First-principles data

Calculations on Hf2ZrGa3Al6 in Fmmm with LAK yield an electronic DOS in a window of about ±0.4 eV centered on the Fermi energy of 0.279 states/eV per atom. With DFT-PBEsol, we obtain for Rh2PtCu2Al3 in Cmm2 an enthalpy of formation of -0.57 eV/atom. Calculations on Ag3In2GaO6 in C2/m with MACE-MPA-0 (machine-learned potential) yield an isotropic aggregate V_S of 2.346 km s⁻¹ and a Debye temperature from elastic wave velocities of 322.2 K. Calculations on TiSi4C5 in Imm2 with PET-OMAD-S (machine-learned potential) (remark: without LO-TO splitting) yield a maximum zone-center phonon frequency (no LO-TO splitting) of 840 cm-1. Calculations on Nb7Au in P4/mmm (under an applied pressure of 4 GPa) with DFT-HSE06 yield an electronic DOS in a window of about ±0.2 eV centered on the Fermi energy of 0.610 states/eV per atom. With DFT-PBEsol, we obtain for AgHf2Ti in P4/mmm a calculated electronic band gap of 0.00 eV. With DFT-HSE06, we obtain for KLi2AsS4 in I-42m a crystal density of 2.353 g/cm3, a mean NN distance of 2.381 Å, a lattice parameter a of 6.571 Å, a unit cell dimension c of 8.373 Å and an average nearest-neighbor distance around Li (CN = 4) of 2.531 Å. With DFT-r2SCAN, we obtain for Mg4AgPt3Sb4 in P-43m a Debye temperature from elastic wave velocities of 258.0 K. Calculations on Cs2PbBr4 in C2/m (+2% biaxial strain in the (010) plane, other dimensions held) with DFT-r2SCAN yield a mean NN distance of 3.252 Å, a min. Pb–1NN distance of 3.052 Å and a largest Pb–ligand distance in the first coordination shell of 3.083 Å. With rVV10, we obtain for AlSH in P1 (remark: doubtful: the cell may not be fully relaxed) a max. Γ phonon freq. (computed cell) of 4282 cm-1. With GFN1-xTB (tight binding), we obtain for In3P2As in P63mc a bulk modulus K of 63 GPa. Calculations on RbGaBr2Cl in P-1 with DFT-HSE06 yield a calculated electronic band gap of 4.41 eV. Calculations on Ti4Mo3Ir in Pmmm with HISS yield an electronic DOS in a window of about ±0.2 eV centered on the Fermi energy of 0.957 states/eV per atom. With DFT-HSE06, we obtain for La3LuS6 in P3m1 a calculated electronic band gap of 2.97 eV. Calculations on Y4Au3Cd in P4/mmm with PET-MAD-S 1.6 (machine-learned potential) (remark: without LO-TO splitting) yield a maximum zone-center phonon frequency (no LO-TO splitting) of 165 cm-1. Calculations on Co4Ni in Immm (-1.2% (100) biaxial strain) with DFT (LDA) yield a net magnetic moment μ of 1.38 μ_B/atom. Calculations on Sr2AuAg in P4/mmm with PBEsol+SOC yield an electronic DOS in a window of about ±0.2 eV centered on the Fermi energy of 0.702 states/eV per atom and a mean Fermi speed of 4.988 10⁵ m/s. With HSE12s, we obtain for SrCaAgBi in F-43m a calculated minimum direct energy gap of 0.209 eV. With DFT-PBEsol, we obtain for Ag2InGaBr4I4 in P1 an ε_∞ (isotropic average) of 4.165 and a directionally averaged long-wavelength refractive index of 2.041. With HSE06+D3(BJ), we obtain for BiGaO3 in R-3 a bulk modulus K of 56 GPa. With DFT-PBEsol, we obtain for CdHOBr in P63mc (+4.5% (0001) biaxial strain) a static dielectric constant ε_0 of 11.4. Calculations on MgCd3STe3 in Pm with DFT-PBEsol yield an enthalpy of formation of -0.55 eV/atom. With rMS-RPBEl, we obtain for VTl2F4 in I4/mmm (remark: doubtful: it includes the strain energy of another functional's geometry) an enthalpy of formation of -1.99 eV/atom. Calculations on ScSe in F-43m with DFT-HSE06 (remark: doubtful: it includes the strain energy of another functional's geometry) yield an enthalpy of formation of -1.42 eV/atom. Calculations on Ti4CuGa in I422 with DFT-r2SCAN yield a calculated electronic band gap of 0.00 eV. Calculations on Cr3N in P6322 (-4.5% biaxial strain parallel to (0001), zero out-of-plane strain) with HSE12s yield an electronic DOS in a window of about ±0.2 eV centered on the Fermi energy of 0.571 states/eV per atom, a strain energy of 110.3 meV per atom and an average of the two in-plane principal stresses (tension taken as positive) of -45.68 GPa. Calculations on fergusonite LuTaO4 in C2/c (-0.5% uniaxial strain parallel to [001]) with DFT-PBEsol yield a static dielectric constant ε_0 of 19.9. Experimentally, unstrained LuTaO4 (M'-type fergusonite, P2/a, P2/c) has a static permittivity of 16.2 (ceramic, 300 K, infrared reflectivity fit). With DFT-r2SCAN, we obtain for Al5NP3As in Imm2 an effective mass of electrons of 0.33 m_0. With HSE12s, we obtain for Cu2Au in Immm a calculated electronic band gap of 0.00 eV. Calculations on Zr2VB4 in Immm with optB88-vdW yield a mean atomic volume of 11.1 Å³ per atom. Calculations on TaNb2W2Mo in Cmmm with SG4 yield a Debye temperature from elastic wave velocities of 333.6 K. With DFT-PBEsol, we obtain for Y3LuZn2In2 in P-4m2 a mean atomic volume of 23.4 Å³ per atom.